Computed values

formula	symmetry	case	functional	result	expt.
monoclinic copper germanium selenide	Cm	-	SevenNet-l3i5 (machine-learned potential)	volume per atom 22 Å³ per atom	Cu2GeSe3 (Cc): volume 21.48 Å³/atom (293 K, diffraction)
cubic sodium selenoantimonate	-	(001)-plane biaxial strain: +2%	HSE03	calculated energy gap 1.7 eV	-
Mg6BSi2	P-62m	on the lattice of Ti6BSi2	GGA-PBE	DOS(EF) 0.261 states/eV per atom	-
cubic AuGa3	Fm-3m	-	GGA-PBEsol	electronic DOS in a window of about ±0.2 eV centered on the Fermi energy 0.344 states/eV per atom; ⟨vF⟩ 11.10 10⁵ m/s	-
CdSnSeTe	Pmm2	-	LDA	electronic DOS in a window of about ±0.2 eV centered on the Fermi energy 0.144 states/eV per atom; Hill shear modulus 20.97 GPa; modulus of elasticity (Hill average) 54.05 GPa	-
merenskyite (palladium ditelluride)	-	-	revPBE	electronic DOS in a window of about ±0.2 eV centered on the Fermi energy 0.487 states/eV per atom; ⟨vF⟩ 6.380 10⁵ m/s	-
monoclinic calcium bromide chloride	P2/m	(001)-plane biaxial strain: +2.4%	PBE+D3(BJ)	calculated direct gap Eg,dir 4.740 eV	-
cubic nickel disilicide	Fm-3m	+2% biaxial strain in (001), no Poisson relaxation	GGA-PBEsol	average nearest-neighbor distance ⟨dNN⟩ 2.369 angstrom; minimum distance from Si to its nearest neighbors 2.369 angstrom; longest Si bond length in the first coordination shell 2.369 angstrom	-